{"formula": "MoCrO4", "sg": "Cmm2", "case": "+2% uniaxial strain along [100], other dimensions held", "xc": "DFT (PBE)", "average nearest-neighbor distance [angstrom]": 1.961, "shortest O–neighbor distance in the first coordination shell [angstrom]": 1.956, "distance from O to its farthest first-shell neighbor [angstrom]": 2.008}
{"formula": "SiGe3O8", "sg": "Immm", "case": "at 1.5 GPa", "xc": "DFT (PBEsol)", "a [angstrom]": 5.669, "b [angstrom]": 6.151, "c-axis lattice parameter [angstrom]": 6.172, "mass per unit volume [g cm⁻³]": 5.771, "average nearest-neighbor distance [angstrom]": 1.828, "shortest O–neighbor distance in the first coordination shell [angstrom]": 1.786}
{"formula": "Ni2H", "sg": "R-3m", "case": "ferromagnetic configuration", "xc": "DFT (PBE)", "total magnetic moment per atom [Bohr magnetons per atom]": 0.14}
{"formula": "Co4SiGe3", "sg": "Cm", "xc": "PBE+rVV10L", "DOS within ~0.2 eV of EF [states/eV per atom]": 0.518}
{"formula": "WS3", "sg": "P6/mmm", "xc": "DFT-LDA", "cell volume per atom [Å3/atom]": 26.8}
{"formula": "FeB4", "sg": "Pnnm", "xc": "PW91", "DOS within ~0.2 eV of EF [states/eV per atom]": 0.313}
{"formula": "Ce2Ru3Pt3B4", "sg": "P6/mmm", "xc": "PET-OMat-S (machine-learned potential)", "lowest optical phonon frequency at Γ (imaginary shown as negative) [cm⁻¹]": 61.81}
{"formula": "NbZrN2", "sg": "P3m1", "case": "applied [0001]–[1-100] shear of +0.75%", "xc": "DFT (PBEsol)", "average nearest-neighbor distance [angstrom]": 2.034, "shortest N–neighbor distance in the first coordination shell [angstrom]": 1.987, "distance from N to its farthest first-shell neighbor [angstrom]": 2.130}
{"formula": "Zr3NbTi4Si8", "sg": "Pmm2", "xc": "DFT (PBEsol)", "remark": "doubtful: it includes the strain energy of another functional's geometry", "enthalpy of formation [eV/atom]": -0.57}
{"formula": "HfZr3O8", "sg": "P-4m2", "xc": "PET-MAD-S 1.6 (machine-learned potential)", "cell volume per atom [Å3/atom]": 11.3}
{"formula": "TaNbC2", "sg": "P4/mmm", "xc": "PET-MAD-S 1.6 (machine-learned potential)", "remark": "without LO-TO splitting", "highest optical phonon frequency at Γ [cm⁻¹]": 515}
{"formula": "Ta2TiC3", "sg": "Immm", "case": "(010) in-plane biaxial strain of -1.5%", "xc": "r2SCAN meta-GGA", "DOS within ~0.2 eV of EF [states/eV per atom]": 0.285}
{"formula": "W3MoS2Se6", "sg": "P3m1", "case": "uniaxial [11-20] strain of -2.4%", "xc": "rev-vdW-DF2", "calculated VBM–CBM gap [eV]": 0.61}
{"formula": "RuCoNiAl6", "sg": "P-3m1", "case": "P-3m1 chemical order, 0% hetero-pairs", "xc": "PET-OMat-S (machine-learned potential)", "relative energy vs. P3m1 ordering [meV atom⁻¹]": -0.008}
{"formula": "CdZnC4N4S4", "sg": "I-4", "case": "uniaxial [001] strain of +1.2%", "experimental value": "unstrained CdZnC4N4S4 (I-4): a = 11.135, c = 4.376 Å (X-ray diffraction)", "xc": "DFT (PBEsol)", "a [angstrom]": 11.01, "c-axis lattice parameter [angstrom]": 4.737, "mass per unit volume [g cm⁻³]": 2.372, "average nearest-neighbor distance [angstrom]": 1.459, "shortest C–neighbor distance in the first coordination shell [angstrom]": 1.175, "distance from C to its farthest first-shell neighbor [angstrom]": 1.175}
{"formula": "Hf3Pd2Si3", "sg": "Cmcm", "xc": "SevenNet-0 (machine-learned potential)", "enthalpy of formation [eV/atom]": -0.88}
{"formula": "Sr3CoMnO6", "sg": "R-3c", "xc": "PBE+U", "calculated k-mesh bandgap (can be wider than the actual bandgap, values under 0.1 eV given as 0) [eV]": 0.00}
{"formula": "GaZnInO4", "sg": "R3m", "experimental value": "GaZnInO4 (amorphous): electron mass 0.34 m_e", "xc": "DFT (PBEsol)", "electron effective mass [m₀]": 0.19}
{"formula": "HgZnS2", "sg": "P3m1", "case": "-1% biaxial strain in the (10-10) plane", "xc": "PBE+D3(BJ)", "ΔE vs. the undeformed cell [meV atom⁻¹]": 1.240, "average in-plane stress (tensile positive) [GPa]": -0.814}
{"formula": "AlVN2H", "sg": "P-6m2", "xc": "DFT (PBE)", "total magnetic moment per atom [Bohr magnetons per atom]": 0.15}
{"formula": "TiTaNbCo9", "sg": "P4mm", "xc": "PW91", "DOS within ~0.4 eV of EF [states/eV per atom]": 1.205}
{"formula": "MgMnBi2", "sg": "P4/nmm", "xc": "MACE-MPA-0 (machine-learned potential)", "remark": "doubtful: it relaxed to a cell whose proportions differ from the given one's by over 8%; without LO-TO splitting", "highest optical phonon frequency at Γ [cm⁻¹]": 142}
{"formula": "MgZn4S3Se2", "sg": "R3m", "xc": "DFT (PBE)", "calculated VBM–CBM gap [eV]": 1.44}
{"formula": "CrFeNi2", "sg": "P4mm", "xc": "MEAM (force field)", "remark": "without LO-TO splitting", "highest optical phonon frequency at Γ [cm⁻¹]": 271}